Computed values

formula; symmetry; case; measured; method; remark; result
Hf₉Mn₈Ni₃; I4/m; -; -; DFT (PBE); -; enthalpy of formation -0.14 eV atom⁻¹
Ag₂SnCl₆; Fm-3m; -; -; SevenNet-0 (machine-learned potential); without LO-TO splitting; highest-frequency Γ mode without LO–TO splitting 335 cm⁻¹
tribarium tungstate; R-3; +1.6% biaxial strain parallel to (0001), zero out-of-plane strain; -; DFT (r2SCAN); doubtful; mh* (harmonic average over directions) 4.337 m_e
LiMgC₁₂; P6/mmm; -; -; PET-MAD-S 1.6 (machine-learned potential); -; "elastic modulus C44 14.16 GPa; Poisson's ratio from the Hill-averaged bulk and shear moduli 0.231"
ScAl₃C₃; P6₃/mmc; biaxially strained by +0.75% in the (0001) plane; -; PET-OMAD-S (machine-learned potential); without LO-TO splitting; highest-frequency Γ mode without LO–TO splitting 779 cm⁻¹
Sc₂Cr₂O₇; I4₁/amd; -; -; PBE+U; -; enthalpy of formation -2.84 eV atom⁻¹
CaAl₂HfO₆; R32; -; -; DFT (r2SCAN); -; electron effective mass m* 0.80 m_e
Cd₃HgS₂Se₂; Pmm2; biaxially strained by -1.5% in the (100) plane; -; DFT (PBEsol); -; cell volume per atom 26.1 A^3/atom
HfZrSe₃Te; -; two-dimensional structure, biaxial in-plane strain ε = +1%; -; DFT (PBEsol); -; "E(ε) − E(0) 1.704 meV/atom; average in-plane stress σ2D (+ tensile, − compressive) 0.693 N/m"
boron thiophosphate; I222; biaxially strained by +2.4% in the (001) plane; unstrained BPS4 (I222): volume = 22.15 Å³/atom (diffraction); PBEsol+D3; -; cell volume per atom 20.7 A^3/atom
HgZnSTe; R3m; -; -; PET-OMat-S (machine-learned potential); -; lowest q = 0 optical phonon frequency ν_opt (minus sign if imaginary) 20.91 cm⁻¹
RbAgCuBr₄; P4₂/mmc; biaxially strained by +2% in the (100) plane; -; RPBE; -; cell volume per atom 38.3 A^3/atom
ordered Cs₀.₅Rb₀.₅; P4/mmm; biaxially strained by -3.6% in the (001) plane; -; DFT (PBE); -; lowest q = 0 optical phonon frequency ν_opt (minus sign if imaginary) 32.48 cm⁻¹
Zn₃S₂Se; I-4m2; biaxially strained by -1% in the (001) plane; -; HSE06@PBE; -; calculated energy band gap 2.85 eV
ordered Ge₀.₅Si₀.₅O₂; P2₁/c; [001] axis strained uniaxially by +0.75%; -; DFT (PBEsol); -; "mh* (harmonic average over directions) 1.280 m_e; E(ε) − E(0) 0.431 meV/atom; longitudinal stress in uniaxial tension (+) or compression (−) 2.371 GPa"
Mg₃SeTe₂; I-4m2; -; -; MACE-MPA-0 (machine-learned potential); -; lowest q = 0 optical phonon frequency ν_opt (minus sign if imaginary) 48.24 cm⁻¹
tetragonal Tl-2201; -; [110] axis strained uniaxially by +4.5%; unstrained Tl2Ba2CuO6 (Cmce): volume = 15.87 Å³/atom (diffraction); DFT (PBE); -; cell volume per atom 16.9 A^3/atom
Na2TaNbO6; P4/mmm; +1.12% shear strain between [001] and [100]; -; PET-OMAD-S (machine-learned potential); -; "E(ε) − E(0) 0.346 meV/atom; τ 0.805 GPa"
PdCuSn₈; C222; [100] axis strained uniaxially by +2.4%; -; PW91; -; average DOS within approximately ±0.2 eV of the Fermi level 0.425 states/eV per atom
TaW; Cmmm; [100] axis strained uniaxially by -1.5%; -; DFT (PBEsol); -; "average DOS within approximately ±0.2 eV of the Fermi level 0.689 states/eV per atom; mean Fermi velocity ⟨vF⟩ 6.853 10⁵ m/s; E(ε) − E(0) 3.025 meV/atom; longitudinal stress in uniaxial tension (+) or compression (−) -4.232 GPa"
defect chalcopyrite zinc gallium selenide; -; -; -; DFT (PBEsol); -; static εr 11.0
Mg₂ZnO₃; P-3m1; +2.4% biaxial strain parallel to (0001), zero out-of-plane strain; -; HSE06@PBE; -; calculated energy band gap 4.91 eV
rock-salt hafnium nitride; -; -; -; r2SCAN+rVV10; -; "average DOS within approximately ±0.2 eV of the Fermi level 0.294 states/eV per atom; mean Fermi velocity ⟨vF⟩ 11.18 10⁵ m/s"
SrCeAlO₄; I4mm; -; -; HSE03; -; magnetization M 0.14 μB/atom